PBE predicts that Ba2BiTaO6 (P4/mmm) has an electronic DOS in a window of about ±0.2 eV centered on the Fermi energy of 0.093 states/eV per atom.
PET-OMat-S+D3(BJ) (machine-learned potential) gives argutite (GeO2) (uniaxially strained by -1% along [001]) (remark: without LO-TO splitting) a top zone-centre optical mode of 804 cm-1. Experiment gives unstrained GeO2 (rutile-type, P42/mnm) a highest zone-centre phonon of 873 cm⁻¹ (300 K, micro-Raman spectroscopy).
PET-OMat-S (machine-learned potential) gives Ga2AlSb3 (gallium aluminum antimonide) (Pm, monoclinic) (uniaxially strained by -1% along [001]) a volume of 29.9 Å³ per atom.
vdW-DF-C09 gives alpha-LiAlO2 (uniaxially strained by +2.4% along [1-100]) a calculated direct band gap of 5.946 eV.
PBEsol predicts that SiO2 (Fddd, orthorhombic) has an electron band mass of 0.52 m₀. In experiments on SiO2 (amorphous), the electron mass is 0.5 m_e (film, tunnelling effective mass, thermally grown thin oxide, Fowler-Nordheim tunnelling).
PBEsol gives K2SnO3 (potassium tin oxide) (Pnma, orthorhombic) (biaxial ε∥ = +1.5%, (100) plane) an average in-plane stress (tensile positive) of 1.375 GPa.
LDA predicts that SnSSe (Cm, monoclinic) (biaxial ε∥ = +1.6%, (001) plane) has a calculated direct band gap of 0.605 eV.
MACE-MPA-0 (machine-learned potential) predicts that CaPbHfTiO6 (Pm) has a volume of 13.4 Å³ per atom.